Simulation summary

crystal  symmetry  theory  result  observed
Cs3PdH3  P4/mmm  r2SCAN+rVV10  theoretical density 4.38 g/cm3; energy relative to competing phases 46 meV/atom; cohesive energy (E_coh) 2.24 eV per atom  -
YBeCl  P-3m1  r2SCAN+rVV10  theoretical density 3.46 g/cm3; energy relative to competing phases 50 meV/atom; cohesive energy (E_coh) 4.45 eV per atom; electronic density of states at the Fermi level N(EF) 0.57 per eV per atom  -
wurtzite magnesium monosulfide  P63mc  r2SCAN+rVV10  theoretical density 2.08 g/cm3; energy relative to competing phases 49 meV/atom; cohesive energy (E_coh) 4.10 eV per atom  MgS (Fm-3m): density 2.68 g/cm³ (pycnometry), cohesive energy 4.04 eV per atom (with the zero-point energy taken out)
Mg2GaNbO6  R3  r2SCAN  theoretical density 4.91 g/cm3; energy relative to competing phases 47 meV/atom; cohesive energy (E_coh) 5.70 eV per atom  -
NaLi2NbSe4  C2  r2SCAN+rVV10  theoretical density 4.26 g/cm3; energy relative to competing phases 31 meV/atom; cohesive energy (E_coh) 3.89 eV per atom  -
RhSbAs  P21/c  r2SCAN  theoretical density 8.41 g/cm3; energy relative to competing phases -24 meV/atom; cohesive energy (E_coh) 4.18 eV per atom  density 8.55 g/cm³ (arsenopyrite, 298 K)
Hf4CN3  Cmmm  r2SCAN  theoretical density 13.49 g/cm3; energy relative to competing phases 7 meV/atom; cohesive energy (E_coh) 7.66 eV per atom; electronic density of states at the Fermi level N(EF) 0.26 per eV per atom  -
CsHgAs  C2/m  r2SCAN  theoretical density 5.98 g/cm3; energy relative to competing phases 99 meV/atom; cohesive energy (E_coh) 1.70 eV per atom  -
cupric selenide (CuSe)  P4/nmm  PBEsol  theoretical density 6.49 g/cm3; electronic density of states at the Fermi level N(EF) 0.66 per eV per atom  CuSe (klockmannite, P63/mmc): density 6.122 g/cm³ (298 K, X-ray density)
LaOBr2  C2/m  r2SCAN+rVV10  theoretical density 5.41 g/cm3; energy relative to competing phases 27 meV/atom; cohesive energy (E_coh) 4.98 eV per atom  -
BiCuTe2  P3m1  r2SCAN  theoretical density 7.39 g/cm3; energy relative to competing phases 39 meV/atom; cohesive energy (E_coh) 2.84 eV per atom  -
ScVC2  P63/mmc  r2SCAN  theoretical density 4.69 g/cm3; cohesive energy (E_coh) 6.63 eV per atom; electronic density of states at the Fermi level N(EF) 0.32 per eV per atom  -
Heusler Cu2HfAl  -  r2SCAN  theoretical density 9.45 g/cm3; energy relative to competing phases 13 meV/atom; cohesive energy (E_coh) 4.79 eV per atom; electronic density of states at the Fermi level N(EF) 0.28 per eV per atom  -
Pb2GeF8  C2/m  r2SCAN  theoretical density 6.18 g/cm3; energy relative to competing phases 9 meV/atom; cohesive energy (E_coh) 4.12 eV per atom  -
KSb3Te2  P-3m1  r2SCAN  theoretical density 5.41 g/cm3; energy relative to competing phases 84 meV/atom; cohesive energy (E_coh) 2.50 eV per atom  -
CaPd3Be  Pm-3m  r2SCAN  theoretical density 7.58 g/cm3; cohesive energy (E_coh) 4.23 eV per atom; electronic density of states at the Fermi level N(EF) 0.159 per eV per atom  -
Hg3SbO2F6  R-3m  r2SCAN+rVV10  theoretical density 7.60 g/cm3; energy relative to competing phases 95 meV/atom; cohesive energy (E_coh) 2.93 eV per atom; electronic density of states at the Fermi level N(EF) 0.10 per eV per atom  -
lautite (CuAsS)  Pnma  r2SCAN+D4  theoretical density 4.97 g/cm3; energy relative to competing phases -24 meV/atom; electronic density of states at the Fermi level N(EF) 0.02 per eV per atom  CuAsS (lautite, Pna21): density 4.9 g/cm³ (measured)
SrPd2P2  I4/mmm  r2SCAN  theoretical density 6.82 g/cm3; energy relative to competing phases 6 meV/atom; cohesive energy (E_coh) 4.26 eV per atom; electronic density of states at the Fermi level N(EF) 0.36 per eV per atom  -
tantalum dioxide fluoride (TaO2F)  P4/mmm  r2SCAN  theoretical density 6.37 g/cm3; cohesive energy (E_coh) 6.75 eV per atom  -
AgBiHgI6  R3  r2SCAN+rVV10  theoretical density 6.36 g/cm3; energy relative to competing phases 13 meV/atom; cohesive energy (E_coh) 2.07 eV per atom  -
NKN (KNaNb2O6)  R3  r2SCAN+rVV10  theoretical density 4.57 g/cm3; energy relative to competing phases 14 meV/atom; cohesive energy (E_coh) 6.06 eV per atom  K0.5Na0.5NbO3 (alloy, Amm2): density 4.46 g/cm³ (hot-pressed, dense ceramic)
Ti2Ir2ZnSn2  I-42d  r2SCAN  theoretical density 10.69 g/cm3; energy relative to competing phases 0 meV/atom; cohesive energy (E_coh) 5.14 eV per atom  -
ZrRuSi  P-62m  r2SCAN  theoretical density 7.68 g/cm3; cohesive energy (E_coh) 6.54 eV per atom; electronic density of states at the Fermi level N(EF) 0.425 per eV per atom  -